MoNbS$_2$Se$_2$ (P3m1) by optB88-vdW => DOS within ~0.2 eV of E$_F$ 0.489 states/eV per atom
Br$_5$CoCs$_3$ (I4/mcm) by r2SCAN => volume 40 Å^3/atom; vs experiment: volume 37.39 Å³/atom (diffraction)
GeIr (Pnma), biaxially strained by -1% in the (001) plane by LDA => DOS within ~0.2 eV of E$_F$ 0.535 states/eV per atom
Mg3Ru2 (P4132) by PBE => lattice parameter a 6.951 Å, mass per unit volume 5.440 g/cm^3, mean distance to the closest neighbouring atom 2.712 Å, minimum first-shell coordination distance d$_{min}$ of Ru 2.553 Å, longest Ru–X distance (X = first-shell neighbor) 2.974 Å; vs experiment: a = 6.929 Å (diffraction)
Al$_2$LaLuO$_6$ (Imm2) by rSCAN (remark: doubtful: it includes the strain energy of another functional's geometry) => enthalpy of formation -3.7 eV per atom
CrVO3 (R3c), +1.5% shear strain between [1-100] and [11-20] by r2SCAN => magnetic moment per atom 0.2 μB/atom
GeSi (P3m1) by PBEsol => volume 21 Å^3/atom
FeNi$_2$Pt (Pmmm), biaxially strained by +1.6% in the (001) plane by EAM (force field) => E(ε) − E(0) 5.587 meV per atom, direction-averaged in-plane stress σ$_{ip}$ (positive for tension) 4.776 GPa
N$_2$ScTi (P4/mmm), 15 GPa by PBEsol => volume 10 Å^3/atom
C$_2$TaW (P3m1) by PBEsol => enthalpy of formation 0.3 eV per atom
Ge$_4$SiSn (C2) by GFN1-xTB (tight binding) => compression modulus 52 GPa
AlCaHgLi (F-43m) by PBEsol => enthalpy of formation -0.3 eV per atom
MgCo3Ni3Sn6 (Cmm2), -1.6% biaxial strain in the (001) plane by PBEsol => volume 15 Å^3/atom
Pt2TlS3 (P-3m1), -1.5% biaxial strain in the (0001) plane by HSE06@PBE => calculated lowest direct band-gap energy E$_{dir}$ 1.806 eV
Be$_4$SSe$_3$ (P-43m), (111) plane strained biaxially by -3%, remaining dimensions unchanged by GFN1-xTB (tight binding) => E(ε) − E(0) 24.34 meV per atom, direction-averaged in-plane stress σ$_{ip}$ (positive for tension) -8.520 GPa
SnSiO4 (P21), +3.6% uniaxial strain along [100], other dimensions held by r2SCAN => mean distance to the closest neighbouring atom 1.736 Å, minimum first-shell coordination distance d$_{min}$ of Si 1.614 Å, longest Si–X distance (X = first-shell neighbor) 1.635 Å